Simulation summary

| compound | space group | case | theory | remark | result | observed |
|---|---|---|---|---|---|---|
| Fe$_2$PBr | P3m1, trigonal | - | rev-vdW-DF2 | not the ground state | total magnetic moment per atom 0.01 Bohr magnetons per atom | - |
| YSc$_2$InN$_4$ | R3m, rhombohedral | - | PET-OMAD-S (machine-learned potential) | without LO-TO splitting | highest optical phonon frequency at Γ 623 cm-1 | - |
| cubic perovskite BaMoO3 | Pm-3m | - | MACE-MPA-0 (machine-learned potential) | - | frequency of the lowest Γ-point optical mode (negative values denote imaginary frequencies) 106.8 cm-1 | - |
| AgTaO$_3$ | R$\bar{3}$c, rhombohedral | - | PET-MAD-S 1.6 (machine-learned potential) | - | average volume per atom 12.0 Å³/atom | AgTaO3 (R3c): volume 12.10 Å³/atom (diffraction) |
| In$_2$MnTiTe$_4$ | I$\bar{4}$2m, tetragonal | - | PET-OMat-S (machine-learned potential) | - | maximum zone-centre vibrational frequency of the computational cell 273.3 cm-1 | - |
| ZrTa | P-3m1 | - | DFT-LDA | - | density of states within about 0.2 eV of the Fermi energy 1.635 states/eV per atom; average Fermi velocity 2.759 10⁵ m/s | - |
| Sc2GaAlN4 | Imm2 | - | PET-MAD-S 1.6 (machine-learned potential) | - | modulus of rigidity (Hill average) 156.6 GPa; VRH-averaged elastic modulus E 375.6 GPa; maximum zone-centre vibrational frequency of the computational cell 773.4 cm-1; energy relative to the P4/mmm ordering -23.51 meV/atom; Poisson's ratio (Voigt–Reuss–Hill average) 0.199; v$_L$ (polycrystal) 9.190 km/s | - |
| CaMg$_3$H$_8$ | Immm, orthorhombic | at 3 GPa | GGA-PBEsol | - | lattice parameter a 6.290 Å; b-axis length 6.206 Å; unit cell dimension c 6.501 Å; crystallographic density D$_x$ 1.584 g/cm3; mean nearest-neighbour (NN) spacing 1.918 Å; shortest H nearest-neighbour distance 1.859 Å | - |